Computed values

LiScAlBiO6 [R3], ε_[1-100] = +1.5%, uniaxial by GGA-PBEsol -> static dielectric constant κ 16
NiTi [P21/m] by PET-OMat-S (machine-learned potential) -> lowest Γ-point phonon frequency excluding acoustic modes (imaginary reported as negative) 147.7 cm^-1
SrNiP [P-6m2], constrained to the SrPtP lattice by GGA-PBEsol -> lowest Γ-point phonon frequency excluding acoustic modes (imaginary reported as negative) 112.1 cm^-1
AlB2-type ZrB2 [P6/mmm], +2.25% shear strain between [11-20] and [1-100] by TPSS -> average DOS within approximately ±0.2 eV of the Fermi level 0.101 states/eV per atom, strain energy E_s 4.292 meV/atom, shear stress 5.962 GPa
Sc2SbSe [P4/mmm] by r²SCAN (remark: without LO-TO splitting) -> highest phonon wavenumber at q = 0 (without LO–TO splitting) 258 cm^-1
SrPbCu2As2 [P-3m1] by PET-OMat-S (machine-learned potential) -> volume 22 A^3/atom
Ba2LaRuO6 [R-3], (0001)-plane biaxial strain: +1.5% by r2SCAN+rVV10 (remark: not the ground state) -> max. atomic spin moment m_s 2.089 μ_B; vs lab value: unstrained Ba2LaRuO6 (P-1): ordered moment 1.96 μB (powder, for Ru, neutron diffraction)
HfS2 [R-3m], ε_[0001] = +0.5%, uniaxial by GW (G₀W₀@r2SCAN) (remark: doubtful: the step to a band edge, which was taken from another method's bands, may not hold here) -> calculated band gap E_g 2.2 eV; vs lab value: unstrained HfS2 (P-3m1): band gap 2.02 eV (300 K, transmittance and thermoreflectance)